Simulation summary

Task: estimate the MACE-MPA-0 (machine-learned potential) result for La2FeAlO6 (R-3) (+0.5% biaxial strain in the (0001) plane).
Answer: average volume per atom 11.9 A^3/atom

Task: estimate the PET-OMAD-S (machine-learned potential) result for trigonal Sn3STe2 (P-3m1).
Answer: GH 23.12 GPa, Young's modulus (Voigt–Reuss–Hill average) 59.91 GPa, elastic stiffness constant C11 79.82 GPa, elastic stiffness constant C12 28.12 GPa, elastic stiffness constant C13 41.14 GPa and elastic stiffness constant C33 60.39 GPa

Task: estimate the r²SCAN result for hexagonal W2TaN3 (P-6m2).
Answer: ρ_calc 15.66 g/cm3, mean nearest-neighbor separation 2.202 Å, cell length a 2.892 Å, lattice constant c 8.645 Å and average nearest-neighbor distance at the 6-coordinate Ta site 2.216 Å

Task: estimate the PBE+D3(BJ) result for monoclinic GaAl2N3 (Cm).
Answer: calculated direct band gap 3.283 eV
Experimentally, GaAl2N3 (alloy, P63mc) has a band gap of 4.87 eV (film, optical transmittance and reflectance).

Task: estimate the GGA-PBEsol result for orthorhombic Ni2Ge (Pnma).
Answer: cell length a 5.048 Å, unit-cell edge length b 3.791 Å, lattice constant c 7.186 Å, ρ_calc 9.179 g/cm3 and mean nearest-neighbor separation 2.360 Å

Q: What does PET-MAD-S 1.6 (machine-learned potential) give for orthorhombic PdAuSn8 (C222) ((010) plane strained biaxially by +0.8%)?
A: The energy difference ΔE with respect to the unstrained lattice is 0.671 meV/atom and the average in-plane normal stress (+ tensile, − compressive) is 0.547 GPa.

Task: estimate the r²SCAN result for orthorhombic Ba3ZrTi2O9 (Pmm2) (applied [100]–[010] shear of +3.38%) (remark: doubtful: the cell may not be fully relaxed).
Answer: hole effective mass (harmonic mean over directions) 1.344 mₑ, energy difference ΔE with respect to the unstrained lattice 5.416 meV/atom and τ 3.765 GPa

Q: What does GGA-PBEsol give for C14 Laves phase CaLi2 (P63/mmc)?
A: The ρ_calc is 1.100 g/cm3, the mean nearest-neighbor separation is 3.229 Å, the cell length a is 6.129 Å, the lattice constant c is 10.01 Å and the average nearest-neighbor distance at the 6-coordinate Li site is 3.069 Å.
Measurements on CaLi2 (P63/mmc) find a = 6.26, c = 10.25 Å (MgZn2 type (C14), X-ray diffraction).

Task: estimate the GGA-PBEsol result for orthorhombic ordered Zr0.5Ti0.5Si2 (F222).
Answer: DOS within ~0.2 eV of EF 0.350 states/eV per atom

Task: estimate the GGA-PBEsol result for tetragonal Cs3Rb2Br2I3 (I4/mmm) (+0.8% uniaxial deformation along [001]).
Answer: hole effective mass (harmonic mean over directions) 1.087 mₑ, energy difference ΔE with respect to the unstrained lattice 0.211 meV/atom and uniaxial stress (tension positive) 0.193 GPa

Q: What does GGA-PBE give for a sheet of GeBi2Te4?
A: The mean 2D Young's modulus is 78.45 N/m.

Q: What does GGA-PBE give for rhombohedral AgCuCl2 (R3m) (pressure: 1.5 GPa) (remark: without LO-TO splitting)?
A: The highest phonon wavenumber at q = 0 (without LO–TO splitting) is 257 1/cm.

Task: estimate the r²SCAN result for orthorhombic Fe3Co4PtPd4 (Pmm2) ((010) plane strained biaxially by -2.25%).
Answer: calculated electronic band gap 0.00 eV

Q: What does r²SCAN give for a sheet of BiScSTe2 (+1% biaxial strain in its plane)?
A: The calculated electronic band gap is 1.14 eV.

Q: What does PET-OMAD-S (machine-learned potential) give for scheelite-type KO4I?
A: The average volume per atom is 17.6 A^3/atom.
Experimentally, it has a volume of 17.49 Å³/atom (diffraction).

Q: What does GGA-PBE give for Li2Bi (Fd-3m)?
A: The average volume per atom is 21.3 A^3/atom.